| Crystal | Symmetry | Functional | Remark | Result | observed |
|---|---|---|---|---|---|
| CsGdO2 | P63/mmc | r2SCAN+rVV10 | - | maximum on-site magnetic moment 6.87 μB; spontaneous magnetization 0.00 T; E(lowest non-FM order) − E(FM) -4 meV per magnetic atom | - |
| BaCa7Mn15BeP16 | Cm, No. 8 | r²SCAN | - | maximum on-site magnetic moment 3.92 μB; spontaneous magnetization 0.00 T; E(lowest non-FM order) − E(FM) -385 meV per magnetic atom | - |
| Cs3B2C6 | R-3m | r2SCAN+rVV10 | the magnetic order is undecided | maximum on-site magnetic moment 0.03 μB; spontaneous magnetization 0.02 T; abs((N_↑ − N_↓)/(N_↑ + N_↓)) at EF 12 % | - |
| Ba2Mg4Mn2Rh3Pd4 | Cm | r2SCAN+rVV10 | - | maximum on-site magnetic moment 3.97 μB; spontaneous magnetization 0.00 T; abs((N_↑ − N_↓)/(N_↑ + N_↓)) at EF 0.00 %; E(lowest non-FM order) − E(FM) -33 meV per magnetic atom | - |
| Pt2NiGa | Pmmn | r²SCAN | - | maximum on-site magnetic moment 0.81 μB; spontaneous magnetization 0.00 T; abs((N_↑ − N_↓)/(N_↑ + N_↓)) at EF 0.00 %; E(lowest non-FM order) − E(FM) -4 meV per magnetic atom | - |
| Ca7Ag24CuF48 | Cmm2, No. 35 | r²SCAN | the magnetic order is undecided | maximum on-site magnetic moment 0.71 μB; spontaneous magnetization 0.06 T | - |
| Sr5EuYAl(BO3)6 | P1, No. 1 | r²SCAN | the magnetic order is undecided | maximum on-site magnetic moment 6.76 μB; spontaneous magnetization 0.21 T; E(lowest non-FM order) − E(FM) 0.0 meV per magnetic atom | - |
| Ti4V2O9 | P-3c1, No. 165 | HSE06 | - | maximum on-site magnetic moment 2.05 μB; spontaneous magnetization 0.00 T; E(lowest non-FM order) − E(FM) -67 meV per magnetic atom | - |
| NaCu5V2O12 | Pn-3, No. 201 | r²SCAN | the magnetic order is undecided | maximum on-site magnetic moment 0.83 μB; spontaneous magnetization 0.12 T; abs((N_↑ − N_↓)/(N_↑ + N_↓)) at EF 100 %; E(lowest non-FM order) − E(FM) 0.0 meV per magnetic atom | - |
| CoNb2O3 | P4/mmm, No. 123 | PBEsol | - | maximum on-site magnetic moment 1.19 μB; spontaneous magnetization 0.00 T; abs((N_↑ − N_↓)/(N_↑ + N_↓)) at EF 0.00 %; E(lowest non-FM order) − E(FM) -77 meV per magnetic atom | - |
| Mg4MnGe3O12 | R-3, No. 148 | r2SCAN+U | - | maximum on-site magnetic moment 2.62 μB; spontaneous magnetization 0.00 T; E(lowest non-FM order) − E(FM) -2 meV per magnetic atom | - |
| hexagonal manganese telluride | - | r²SCAN | - | maximum on-site magnetic moment 4.38 μB; spontaneous magnetization 0.00 T; E(lowest non-FM order) − E(FM) -151 meV per magnetic atom | ordered moment 5 μB (NiAs type, for Mn) |
| ZnHfTe | P4/nmm, No. 129 | r2SCAN+rVV10 | - | maximum on-site magnetic moment 0.09 μB; spontaneous magnetization 0.04 T; abs((N_↑ − N_↓)/(N_↑ + N_↓)) at EF 13 % | - |
| CsCl-type cobalt monosilicide | - | r²SCAN | - | maximum on-site magnetic moment 0.97 μB; spontaneous magnetization 0.51 T; abs((N_↑ − N_↓)/(N_↑ + N_↓)) at EF 41 %; E(lowest non-FM order) − E(FM) 61 meV per magnetic atom | - |
| CuNi2S3 | R3m, No. 160 | r²SCAN | - | maximum on-site magnetic moment 1.16 μB; spontaneous magnetization 0.00 T; abs((N_↑ − N_↓)/(N_↑ + N_↓)) at EF 0.00 % | - |
| Y9Al | Cmmm | r²SCAN | - | maximum on-site magnetic moment 0.29 μB; spontaneous magnetization 0.00 T; abs((N_↑ − N_↓)/(N_↑ + N_↓)) at EF 0.00 %; E(lowest non-FM order) − E(FM) -8 meV per magnetic atom | - |
| Fe3Ni4Zn | P4/mmm, No. 123 | r²SCAN | - | maximum on-site magnetic moment 3.04 μB; spontaneous magnetization 1.46 T; abs((N_↑ − N_↓)/(N_↑ + N_↓)) at EF 47 %; E(lowest non-FM order) − E(FM) 62 meV per magnetic atom | - |
| LiCa2CeSeS3 | Amm2 | r²SCAN | the magnetic order is undecided | maximum on-site magnetic moment 0.99 μB; E(lowest non-FM order) − E(FM) 0.0 meV per magnetic atom | - |
| VTe2 | P-3m1 | r2SCAN+rVV10 | - | maximum on-site magnetic moment 1.57 μB; spontaneous magnetization 0.00 T; abs((N_↑ − N_↓)/(N_↑ + N_↓)) at EF 0.00 %; E(lowest non-FM order) − E(FM) -6 meV per magnetic atom | - |
| Na3V(SO4)3 | R3c, No. 161 | r²SCAN | - | maximum on-site magnetic moment 1.56 μB; spontaneous magnetization 0.00 T; E(lowest non-FM order) − E(FM) -1 meV per magnetic atom | - |
| Ba6SrCuSn8O24 | Amm2 | PBEsol | the magnetic order is undecided | maximum on-site magnetic moment 0.56 μB; spontaneous magnetization 0.02 T; E(lowest non-FM order) − E(FM) -1 meV per magnetic atom | - |
| Ca2BiMnO6 | Cmc21, No. 36 | HSE06 | the magnetic order is undecided | maximum on-site magnetic moment 1.55 μB; spontaneous magnetization 0.16 T; E(lowest non-FM order) − E(FM) 0.0 meV per magnetic atom | - |
| LiCuVO4 | Imma | r2SCAN+U | - | maximum on-site magnetic moment 0.67 μB; spontaneous magnetization 0.00 T; E(lowest non-FM order) − E(FM) -4 meV per magnetic atom | ordered moment 0.31 μB (orthorhombically distorted inverse spinel, single crystal, for Cu, elastic neutron diffraction), saturation moment per atom 0.1643 μB (single crystal, in a saturating field, along c, 1.3 K, pulsed-field magnetisation) |
| FeAuB | Cmcm | r²SCAN | - | maximum on-site magnetic moment 2.25 μB; spontaneous magnetization 0.00 T; abs((N_↑ − N_↓)/(N_↑ + N_↓)) at EF 0.00 %; E(lowest non-FM order) − E(FM) -68 meV per magnetic atom | - |
| CeCo3B2 | P6/mmm, No. 191 | r²SCAN | - | maximum on-site magnetic moment 0.73 μB; spontaneous magnetization 0.00 T; abs((N_↑ − N_↓)/(N_↑ + N_↓)) at EF 40 %; E(lowest non-FM order) − E(FM) -24 meV per magnetic atom | - |
| Mn4FeGa3 | P4/mmm, No. 123 | r²SCAN | - | maximum on-site magnetic moment 3.31 μB; spontaneous magnetization 1.64 T; abs((N_↑ − N_↓)/(N_↑ + N_↓)) at EF 14 %; E(lowest non-FM order) − E(FM) 27 meV per magnetic atom | - |
| Hf2Pb2B | P-3m1, No. 164 | r²SCAN | the magnetic order is undecided | maximum on-site magnetic moment 0.09 μB; spontaneous magnetization 0.08 T; abs((N_↑ − N_↓)/(N_↑ + N_↓)) at EF 21 % | - |
| Li2Y3CoC3 | P42/mmc, No. 131 | r²SCAN | - | maximum on-site magnetic moment 1.40 μB; spontaneous magnetization 0.00 T; abs((N_↑ − N_↓)/(N_↑ + N_↓)) at EF 0.00 %; E(lowest non-FM order) − E(FM) -195 meV per magnetic atom | - |
| L21 Rh2MnAl | - | r²SCAN | - | maximum on-site magnetic moment 3.88 μB; spontaneous magnetization 0.00 T; abs((N_↑ − N_↓)/(N_↑ + N_↓)) at EF 0.00 %; E(lowest non-FM order) − E(FM) -20 meV per magnetic atom | - |
| Ta2CoIr3 | I41md | r²SCAN | - | maximum on-site magnetic moment 1.12 μB; spontaneous magnetization 0.00 T; abs((N_↑ − N_↓)/(N_↑ + N_↓)) at EF 0.00 %; E(lowest non-FM order) − E(FM) -33 meV per magnetic atom | - |
| Ni3CoO6 | P-1, No. 2 | r²SCAN | - | maximum on-site magnetic moment 1.26 μB; spontaneous magnetization 0.40 T; abs((N_↑ − N_↓)/(N_↑ + N_↓)) at EF 100 %; E(lowest non-FM order) − E(FM) 14 meV per magnetic atom | - |
| MnGa6 | P21/m, No. 11 | r²SCAN | - | maximum on-site magnetic moment 2.87 μB; spontaneous magnetization 0.00 T; abs((N_↑ − N_↓)/(N_↑ + N_↓)) at EF 0.00 %; E(lowest non-FM order) − E(FM) -70 meV per magnetic atom | - |